murdochite-type Mg6MnO8 by vdW-DF2 (remark: doubtful) -> conduction-band effective mass 3.20 m0
Li4NI (space group P4/nmm, #129) by LDA (remark: doubtful: the gap is so narrow that the bands may be inverted) -> conduction-band effective mass 0.31 m0
KAlTe2 (space group P4_2/m, #84), -3% (001) biaxial strain by PBEsol -> conduction-band effective mass 0.67 m0
Hf2ZrTiO8 (space group Pm, #6) by r2SCAN -> conduction-band effective mass 1.41 m0
CaPb2O5 (space group C2/c) by r2SCAN -> conduction-band effective mass 0.24 m0
15R-ZnS, [1-100]–[11-20] shear strain: +1.5% by PBEsol -> conduction-band effective mass 0.17 m0 [experimental value: unstrained ZnS (F-43m): electron mass 0.2 m_e (infrared cyclotron resonance in pulsed fields)]
Mg2SiS4 (space group P-3m1, #164) by r²SCAN+D3(BJ) -> conduction-band effective mass 0.34 m0
In2Te2S3 (space group C2/m) by optB86b-vdW -> conduction-band effective mass 0.16 m0
SnSeO (space group P31), -0.5% biaxial strain in the (0001) plane by LDA -> conduction-band effective mass 0.26 m0
SrGeCl6 (space group R-3m, #166) by PBEsol -> conduction-band effective mass 0.40 m0
Zn5CdB2P2O14 (space group P1, #1) by TASK -> conduction-band effective mass 0.49 m0
SrPbCl6 (space group R-3m, #166), in the SrPtCl6 lattice by HSE06+D3 (remark: doubtful: it relaxed to a cell whose proportions differ from the given one's by over 8%) -> conduction-band effective mass 0.23 m0
Mg2Cd2S3Se (space group R3m, #160) by PBEsol -> conduction-band effective mass 0.17 m0
LiCdInSe3 (space group Cm, #8) by PBEsol -> conduction-band effective mass 0.14 m0
27H-SiC (space group P3m1), -0.5% uniaxial strain along [11-20] by PBEsol (remark: doubtful) -> conduction-band effective mass 0.45 m0 [experimental value: unstrained SiC (α, wurtzite, P63mc): electron mass 0.6 m_e]
Na2ZnF4 (space group I4/mmm, #139) by BLYP -> conduction-band effective mass 0.53 m0
C16H10CdN4O2 (space group P-1, #2) by N12 (remark: doubtful) -> conduction-band effective mass 8.09 m0
LaGeNbO6 (space group P-31c, #163) by PBEsol -> conduction-band effective mass 1.16 m0
Zr3Pt4P4 (space group I-42m) by HSE06 -> conduction-band effective mass 0.37 m0
GaS (space group R-3m), at 4 GPa by HSE06+D3 -> conduction-band effective mass 0.42 m0
KIBr (space group Cm, #8) by HISS (remark: doubtful) -> conduction-band effective mass 0.37 m0
In2AlPAs2 (space group P3m1, #156), pressure: 1.5 GPa by PBEsol -> conduction-band effective mass 0.05 m0
CuMnO2 (space group P-1), +2% biaxial strain in the (001) plane, other dimensions held by PBEsol -> conduction-band effective mass 0.87 m0
AlB2N3 (space group Cm, #8), pressure: 1.5 GPa by r²SCAN+rVV10 -> conduction-band effective mass 0.91 m0